{"formula": "K₂Nd(NO₃)₅·2H₂O", "sg": "Fdd2", "xc": "r2SCAN", "remark": "4f levels left out", "pressure coefficient of the band gap dE_g/dP [meV/GPa]": -9.9, "calculated change in band gap per unit volumetric strain [eV]": 0.23, "calculated dE_g^dir/d ln V [eV]": 0.23, "bulk modulus [GPa]": 22.9}
{"formula": "Ba₂Pt₃O₈", "sg": "R3̄m", "xc": "r2SCAN", "pressure coefficient of the band gap dE_g/dP [meV/GPa]": -8.9, "calculated change in band gap per unit volumetric strain [eV]": 1.03, "calculated dE_g^dir/d ln V [eV]": 0.43, "bulk modulus [GPa]": 116}
{"formula": "VSe₂", "sg": "R3m", "xc": "r2SCAN+rVV10", "pressure coefficient of the band gap dE_g/dP [meV/GPa]": -48.5, "calculated change in band gap per unit volumetric strain [eV]": 1.62, "calculated dE_g^dir/d ln V [eV]": -0.58, "d(log moment)/d(log volume)": 0.42, "bulk modulus [GPa]": 33.3, "measured": "VSe2 (1T trigonal, P-3m1): bulk modulus = 46.5 GPa (300 K, high-pressure powder x-ray diffraction)"}
{"formula": "Bi₂CdS₄", "sg": "C2/m", "xc": "r2SCAN+rVV10", "pressure coefficient of the band gap dE_g/dP [meV/GPa]": -47.1, "calculated change in band gap per unit volumetric strain [eV]": 1.90, "calculated dE_g^dir/d ln V [eV]": 2.17, "bulk modulus [GPa]": 40.3}
{"formula": "BaMg₂Ti₂O₇", "sg": "Imm2", "xc": "r2SCAN", "pressure coefficient of the band gap dE_g/dP [meV/GPa]": -25.2, "calculated change in band gap per unit volumetric strain [eV]": 3.03, "bulk modulus [GPa]": 121}
{"formula": "AlNbVO₆", "sg": "P4₂nm", "xc": "r2SCAN+U", "pressure coefficient of the band gap dE_g/dP [meV/GPa]": -0.7, "calculated change in band gap per unit volumetric strain [eV]": 0.17, "calculated dE_g^dir/d ln V [eV]": 0.30, "d(log moment)/d(log volume)": 0.48, "bulk modulus [GPa]": 240}
{"formula": "Zn₂OSe", "sg": "I4̄2d", "xc": "r2SCAN", "pressure coefficient of the band gap dE_g/dP [meV/GPa]": 36.8, "calculated change in band gap per unit volumetric strain [eV]": -3.61, "calculated dE_g^dir/d ln V [eV]": -3.63, "bulk modulus [GPa]": 98.2}
{"formula": "tetragonal SrTiO3", "sg": "I4/mcm", "xc": "r2SCAN", "pressure coefficient of the band gap dE_g/dP [meV/GPa]": 17.6, "calculated change in band gap per unit volumetric strain [eV]": -3.28, "calculated dE_g^dir/d ln V [eV]": -3.28, "bulk modulus [GPa]": 186, "measured": "SrTiO3 (tausonite, Pm-3m): bulk modulus = 176 GPa (powder, isothermal, static compression)"}
{"formula": "CuSn₂TeS₃", "sg": "R3̄m", "xc": "r2SCAN+rVV10", "pressure coefficient of the band gap dE_g/dP [meV/GPa]": -142, "calculated change in band gap per unit volumetric strain [eV]": 6.08, "calculated dE_g^dir/d ln V [eV]": 3.52, "bulk modulus [GPa]": 42.8}
{"formula": "Bi2S6O21", "sg": "P-1", "xc": "r2SCAN+rVV10", "pressure coefficient of the band gap dE_g/dP [meV/GPa]": 73.6, "calculated change in band gap per unit volumetric strain [eV]": -2.54, "calculated dE_g^dir/d ln V [eV]": -2.62, "bulk modulus [GPa]": 34.5}
{"formula": "pyrochlore Cd₂Os₂O₇", "xc": "r2SCAN", "pressure coefficient of the band gap dE_g/dP [meV/GPa]": -12.7, "calculated change in band gap per unit volumetric strain [eV]": 2.38, "calculated dE_g^dir/d ln V [eV]": 1.72, "d(log moment)/d(log volume)": 0.15, "bulk modulus [GPa]": 188, "measured": "bulk modulus = 190.4 GPa (pyrochlore, single crystal, 4 K, high-pressure single-crystal X-ray diffraction)"}
{"formula": "CsGaSe₂-mC64", "xc": "r2SCAN+rVV10", "pressure coefficient of the band gap dE_g/dP [meV/GPa]": 125, "calculated change in band gap per unit volumetric strain [eV]": -3.47, "calculated dE_g^dir/d ln V [eV]": -3.47, "bulk modulus [GPa]": 27.8}
{"formula": "C₅H₆N₂S", "sg": "C2/c", "xc": "r2SCAN+rVV10", "pressure coefficient of the band gap dE_g/dP [meV/GPa]": -86.4, "calculated change in band gap per unit volumetric strain [eV]": 1.13, "calculated dE_g^dir/d ln V [eV]": 1.43, "bulk modulus [GPa]": 13.1}
{"formula": "wurtzite-derived Zn₂PN₃", "xc": "r2SCAN", "pressure coefficient of the band gap dE_g/dP [meV/GPa]": 36.9, "calculated change in band gap per unit volumetric strain [eV]": -7.21, "calculated dE_g^dir/d ln V [eV]": -6.29, "bulk modulus [GPa]": 196}
{"formula": "SrZnBiF", "sg": "P4/nmm", "xc": "r2SCAN", "pressure coefficient of the band gap dE_g/dP [meV/GPa]": 17.0, "calculated change in band gap per unit volumetric strain [eV]": -0.77, "calculated dE_g^dir/d ln V [eV]": -0.77, "bulk modulus [GPa]": 45.6}
{"formula": "Zn₂(BO₃)(OH)", "sg": "P2₁", "xc": "r2SCAN", "pressure coefficient of the band gap dE_g/dP [meV/GPa]": 58.5, "calculated change in band gap per unit volumetric strain [eV]": -1.14, "calculated dE_g^dir/d ln V [eV]": -1.58, "bulk modulus [GPa]": 19.5}
{"formula": "SrCoSeO6", "sg": "C2", "xc": "r2SCAN+U", "pressure coefficient of the band gap dE_g/dP [meV/GPa]": -8.6, "calculated change in band gap per unit volumetric strain [eV]": 0.98, "calculated dE_g^dir/d ln V [eV]": 0.98, "d(log moment)/d(log volume)": 0.73, "bulk modulus [GPa]": 114}
{"formula": "Co2AlO4", "sg": "Imma", "xc": "r2SCAN+U", "pressure coefficient of the band gap dE_g/dP [meV/GPa]": 1.9, "calculated change in band gap per unit volumetric strain [eV]": -0.40, "calculated dE_g^dir/d ln V [eV]": -0.47, "d(log moment)/d(log volume)": 1.20, "bulk modulus [GPa]": 212}
{"formula": "Sr2CrRuO6", "sg": "C2/m", "xc": "r2SCAN+U", "pressure coefficient of the band gap dE_g/dP [meV/GPa]": -13.5, "calculated change in band gap per unit volumetric strain [eV]": 2.43, "calculated dE_g^dir/d ln V [eV]": 1.00, "d(log moment)/d(log volume)": 0.50, "bulk modulus [GPa]": 179}
{"formula": "Ba₃GaN₃", "sg": "P6₃/m", "xc": "r2SCAN", "pressure coefficient of the band gap dE_g/dP [meV/GPa]": 5.0, "calculated change in band gap per unit volumetric strain [eV]": -0.22, "calculated dE_g^dir/d ln V [eV]": -0.44, "bulk modulus [GPa]": 43.2}
{"formula": "Y₂MoO₄(SeO₃)₂", "sg": "P1̄", "xc": "r2SCAN", "pressure coefficient of the band gap dE_g/dP [meV/GPa]": -18.5, "calculated change in band gap per unit volumetric strain [eV]": 1.49, "calculated dE_g^dir/d ln V [eV]": 1.26, "bulk modulus [GPa]": 80.6}
{"formula": "Cd₃BeTe₄", "sg": "P4̄3m", "xc": "r2SCAN+rVV10", "pressure coefficient of the band gap dE_g/dP [meV/GPa]": 86.7, "calculated change in band gap per unit volumetric strain [eV]": -4.03, "calculated dE_g^dir/d ln V [eV]": -4.03, "bulk modulus [GPa]": 46.5}
{"formula": "Mg₂NbNi₃Sb₃", "sg": "Cc", "xc": "r2SCAN", "pressure coefficient of the band gap dE_g/dP [meV/GPa]": 0.4, "calculated change in band gap per unit volumetric strain [eV]": -0.04, "calculated dE_g^dir/d ln V [eV]": -0.04, "bulk modulus [GPa]": 111}
{"formula": "CsMn₄O₈", "sg": "C2/m", "xc": "r2SCAN+U", "pressure coefficient of the band gap dE_g/dP [meV/GPa]": -11.6, "calculated change in band gap per unit volumetric strain [eV]": 0.47, "calculated dE_g^dir/d ln V [eV]": 0.68, "d(log moment)/d(log volume)": 0.19, "bulk modulus [GPa]": 40.2}